Relaxed structures from a DFT study of Pt on La's site in La2O3 (Ia-3)

They can include metastable forms and reference structures, such as a clean host or a free molecule. Learned potentials proposed many of the starting structures, and made any amorphous part.

A periodic cell (La31O48Pt, charge +3, net moment 2 μB), relaxed in DD-RSH-CAM:
80
Lattice="0 0 -11.3787 0 11.3787 0 11.3787 0 0" pbc="T T T"
La 8.586 8.226 -11.363
La 0.064 0.083 -11.342
La 2.876 8.957 -11.301
O 7.273 4.24 -10.175
O 1.607 7.222 -10.183
O 9.906 9.95 -10.199
O 3.253 1.282 -9.941
O 10.207 1.598 -9.922
O 1.138 4.197 -9.94
O 6.812 7.349 -9.91
O 7.12 1.206 -9.811
O 4.234 4.402 -9.795
O 9.915 6.894 -9.784
O 4.433 10.197 -9.627
O 1.682 10.342 -9.574
La 5.763 2.877 -8.82
La 0.063 8.557 -8.819
Pt 3.101 0.001 -8.544
La 2.514 5.691 -8.536
La 8.256 5.69 -8.535
La 8.912 11.376 -8.538
La 0.066 2.821 -8.253
La 5.77 8.501 -8.253
O 1.684 1.047 -7.514
O 4.436 1.168 -7.443
O 9.913 4.482 -7.289
O 4.233 6.986 -7.279
O 7.123 10.172 -7.259
O 6.81 4.025 -7.162
O 1.136 7.183 -7.132
O 10.21 9.783 -7.15
O 3.2 10.095 -7.146
O 9.904 1.427 -6.875
O 1.608 4.16 -6.887
O 7.273 7.137 -6.894
La 2.878 2.422 -5.777
La 5.815 0.031 -5.66
La 8.588 3.154 -5.707
La 11.368 5.625 -5.689
La 5.698 5.694 -5.683
La 8.564 8.842 -5.685
La 0.062 11.298 -5.728
La 2.741 8.076 -5.627
O 7.273 1.422 -4.586
O 4.125 4.19 -4.582
O 9.821 7.144 -4.513
O 1.637 9.879 -4.491
O 1.228 1.562 -4.325
O 4.273 1.137 -4.203
O 10.201 4.073 -4.232
O 4.529 7.253 -4.21
O 6.86 9.815 -4.224
O 7.156 4.513 -4.139
O 1.463 6.828 -4.113
O 9.965 10.222 -4.13
La 5.687 2.863 -3.207
La 0.005 8.531 -3.143
La 2.552 0 -2.847
La 8.248 0.002 -2.845
La 3.21 5.69 -2.846
La 8.865 5.689 -2.847
La 0.003 2.847 -2.548
La 5.685 8.517 -2.486
O 9.964 1.156 -1.563
O 1.465 4.548 -1.582
O 7.158 6.87 -1.556
O 6.856 1.563 -1.468
O 4.527 4.126 -1.483
O 10.199 7.305 -1.459
O 4.272 10.243 -1.49
O 1.224 9.818 -1.371
O 1.638 1.502 -1.202
O 9.822 4.236 -1.177
O 4.127 7.188 -1.111
O 7.273 9.957 -1.107
La 2.744 3.302 -0.062
La 8.56 2.536 -0.009
La 5.701 5.684 -0.011
La 11.372 5.754 -0.007
La 5.81 11.349 -0.03
